DFT results

Ni3Fe [I4/mmm] / PBE / magnetization M: 1.2 μB/atom; vs measured: Ni3Fe (Pm-3m): saturation moment per atom = 1.183 μB (magnetic induction)